Computed values

compound  symmetry  method  cell volume per atom [Å3/atom]  measured
PrAuGa3  I4mm  r2SCAN+rVV10  19.9  -
Cr2F5  C2/c  r2SCAN+U  12.8  volume = 12.87 Å³/atom (diffraction)
TlIn2GaTe4  I222  HSE06  32.5  -
Rb2BaNb2O7  I4/mmm  r2SCAN+rVV10  15.3  -
Ti7O13  P-1  r2SCAN+U  10.7  volume = 10.52 Å³/atom (diffraction)
Ca5Ga6O14  Cmc21, #36  HSE06  13.7  -
In15CrSe16S8  Cm, #8  r2SCAN+rVV10  32.4  -
yttrium oxyselenide (Y2O2Se)  P-3m1, #164  HSE06  17.2  -
NaCa2GeO4F  Pnma, #62  HSE06  13.9  -
Hf2Ir  Fd-3m, #227  r²SCAN  19.6  -
Ti6In2N  P4/mmm, #123  r²SCAN  16.4  -
BaSr2O3  P-3m1  r²SCAN  18.5  -